AlSb, under an applied pressure of 2 GPa by PET-OMAD-S (machine-learned potential) -> mean atomic volume 28.1 A^3/atom [experimental value: AlSb (F-43m) at ambient pressure: volume 28.86 Å³/atom (diffraction)]
BN (space group P-6m2) by rev-vdW-DF2 -> calculated band gap 4.33 eV [experimental value: optical gap 6.04 eV (deep-UV cryogenic micro-photoluminescence of the exciton)]
α-Ta2C by r²SCAN -> density of electronic states g(E) within roughly 0.2 eV on either side of the Fermi level 0.225 states/eV per atom, mean magnitude of the group velocity on the Fermi surface 4.786 10⁵ m/s, ħω_p (directional average) 3.885 eV, ω_p (basal plane) 3.727 eV, intraband plasma energy for polarisation parallel to the c axis 4.184 eV, orientation-averaged ρλ product 21.58 10⁻¹⁶ Ω m²
SrLa (space group P4/mmm) by LDA (remark: doubtful: the cell and its end members may not have kept one structure) -> alloy formation energy referenced to the Fm-3m phases of strontium and lanthanum 190.2 meV/atom
ScCd (space group Pm-3m), in the AgCd lattice by RPBE -> density of electronic states g(E) within roughly 0.2 eV on either side of the Fermi level 1.038 states/eV per atom, mean magnitude of the group velocity on the Fermi surface 3.316 10⁵ m/s, ħω_p (directional average) 4.211 eV, orientation-averaged ρλ product 11.07 10⁻¹⁶ Ω m²
KNa2Sb (space group Fm-3m), under an applied pressure of 3 GPa by PBE0@PBE -> calculated minimum vertical band gap 2.643 eV [experimental value: KNa2Sb (cubic, Fm-3m): band gap 1.0 eV (p-type photocathode)]
MoRuNiAl (space group P4mm) by PBEsol -> frequency of the lowest Γ-point optical mode (negative values denote imaginary frequencies) 158.4 1/cm
LaRh2Si2 (space group I4/mmm) by PET-OMAD-S (machine-learned potential) -> C44 92.77 GPa, ν_H 0.260, polycrystalline longitudinal sound velocity 5.457 km/s, shear sound speed (polycrystalline) 3.108 km/s, θ_D from elastic constants 399.0 K [experimental value: Debye temperature 330 K]
Al2NP (space group Pmc21), in the Ga2NP lattice by WC -> calculated band gap 0.42 eV
TiSi2C3 (space group I-4m2), biaxial ε_∥ = +3%, (001) plane by PET-OMat-S (machine-learned potential) -> energy relative to the unstrained structure 19.14 meV/atom, mean biaxial stress (tension positive) 8.587 GPa
antifluorite Li2S (space group Fm-3m), uniaxial strain ε = -1% along [111] by PBE -> energy relative to the unstrained structure 0.386 meV/atom, tension-positive uniaxial stress -0.802 GPa
BaMg2Sb2 (space group P-3m1) by LDA (VWN) -> effective mass of electrons 0.32 m₀